DFT results

PET-MAD-S 1.6+D3(BJ) (machine-learned potential) gives InTe in P63/mmc (-1.2% biaxial strain in the (0001) plane) a V/N of 34.8 A^3/atom. In experiments on unstrained InTe (Fm-3m), the volume is 29.22 Å³/atom (diffraction).
PBEsol gives tetragonal Pb<sub>2</sub>AlTaO<sub>6</sub> in P4/mmm, no. 123 a V/N of 12.2 A^3/atom.